{"formula": "Si2GeP4", "sg": "Imma", "xc": "MACE-MPA-0 (machine-learned potential)", "formation enthalpy [eV per atom]": 0.09}
{"formula": "Pt3Se2S6", "sg": "P1", "xc": "MACE-MPA-0 (machine-learned potential)", "formation enthalpy [eV per atom]": -0.17}
{"formula": "CdPbBr6", "sg": "R-3", "xc": "SevenNet-l3i5 (machine-learned potential)", "minimum optical phonon frequency ω_min at the Γ point (imaginary modes negative) [1/cm]": 23.19}
{"formula": "K2Li3I5", "sg": "C2/m", "xc": "r²SCAN", "average volume per atom [Å³/atom]": 34.9}
{"formula": "Sr4GeTe5", "sg": "I4/mmm", "case": "on the lattice of Sr4SnTe5", "xc": "PBEsol", "minimum optical phonon frequency ω_min at the Γ point (imaginary modes negative) [1/cm]": -121.7}
{"formula": "Ti2ZnSn", "sg": "I-4m2", "xc": "HSE06", "calculated E_g [eV]": 0.00}
{"formula": "Zn2CdAl2", "sg": "I4/mmm", "xc": "HSE06", "average volume per atom [Å³/atom]": 18.5}
{"formula": "Sr2AlFeO6", "sg": "Fm-3m", "xc": "TPSS", "remark": "not the ground state", "average volume per atom [Å³/atom]": 10.9}
{"formula": "BeCd3S4", "sg": "P-43m", "case": "+1% biaxial strain in the (001) plane, other dimensions held", "xc": "r²SCAN", "minimum optical phonon frequency ω_min at the Γ point (imaginary modes negative) [1/cm]": 58.12, "average high-frequency dielectric constant": 5.426, "n_∞ (orientational average)": 2.329, "refractive index difference n_e − n_o": -0.007}
{"formula": "ZrNbW2N4", "sg": "Pmm2", "xc": "PBEsol", "Debye temperature derived from elastic moduli [K]": 601.0}
{"formula": "LaLuS2", "sg": "R3m", "xc": "r²SCAN", "300 K lattice-scattering resistivity in the basal plane [micro-ohm cm]": 27.59, "c-axis resistivity due to electron-phonon scattering at room temperature [micro-ohm cm]": 72.25, "electron-phonon coupling strength λ": 0.165, "electron MFP at room temperature [nm]": 12.94}
{"formula": "YPtPdIn", "sg": "F-43m", "xc": "BEEF-vdW", "formation enthalpy [eV per atom]": -0.89}
{"formula": "Ta5Mo3", "sg": "P4/mmm", "xc": "PBEsol", "incompressibility [GPa]": 235}
{"formula": "Ta5Pt", "sg": "Cmmm", "xc": "HSE06", "Debye temperature derived from elastic moduli [K]": 247.5}
{"formula": "In2Ga6Se7S", "sg": "P3m1", "xc": "CAM-B3LYP", "calculated minimum direct band gap [eV]": 3.969}
{"formula": "Cs3Ag2Br", "sg": "P4/mmm", "xc": "rev-vdW-DF2", "C33 [GPa]": 21.62, "C44 [GPa]": 8.08, "Voigt-Reuss-Hill Poisson ratio ν_VRH": 0.217, "v_L (polycrystal) [km/s]": 2.187, "isotropic aggregate V_S [km/s]": 1.315, "Debye temperature derived from elastic moduli [K]": 123.4}
{"formula": "Au2GeSiS4", "sg": "Fmm2", "xc": "LDA", "calculated minimum direct band gap [eV]": 0.867}
{"formula": "VWB4", "sg": "Immm", "xc": "r²SCAN", "average DOS within approximately ±0.2 eV of the Fermi level [states/eV per atom]": 0.432, "Voigt–Reuss–Hill shear modulus [GPa]": 199.9, "E_Hill [GPa]": 496.3, "Voigt-Reuss-Hill Poisson ratio ν_VRH": 0.241, "v_L (polycrystal) [km/s]": 7.942, "isotropic aggregate V_S [km/s]": 4.637}
{"formula": "ScIrGa2", "sg": "Cmcm", "case": "-3% uniaxial strain along [010]", "xc": "PET-OMat-S (machine-learned potential)", "remark": "without LO-TO splitting", "top zone-centre optical mode [1/cm]": 236}
{"formula": "4H-silicon carbide", "case": "+1% biaxial strain in the (10-10) plane, other dimensions held", "xc": "GFN1-xTB (tight binding)", "calculated E_g [eV]": 2.36, "expt.": "unstrained SiC (4H, P63mc): band gap 3.2 eV (scanning tunnelling spectroscopy)"}
{"formula": "In3AlGa2P5Bi", "sg": "Cm", "xc": "optB86b-vdW", "remark": "doubtful: it includes the strain energy of another functional's geometry", "mixing energy relative to In3Al3P5Bi and In3Ga3P5Bi in the Cm structure [meV/atom]": -10.47}
{"formula": "AlB5N6", "sg": "P3m1", "case": "at 10 GPa", "xc": "PET-OMat-S (machine-learned potential)", "average κ_L at room temperature [W/m·K]": 224.7, "basal-plane (⊥ c) lattice thermal conductivity at room temperature [W/m·K]": 288.1, "phonon thermal conductivity along the c-axis at room temperature [W/m·K]": 97.77, "direction-averaged lattice contribution to the thermal conductivity at room temperature with every element isotopically pure [W/m·K]": 282.6}
{"formula": "Cd4Pd2GaAl", "sg": "P-6m2", "xc": "HSE06", "remark": "doubtful: it includes the strain energy of another functional's geometry", "formation enthalpy [eV per atom]": -0.43}
{"formula": "MgLi4P2", "sg": "P42/mnm", "xc": "r²SCAN", "effective mass of electrons [mₑ]": 0.36}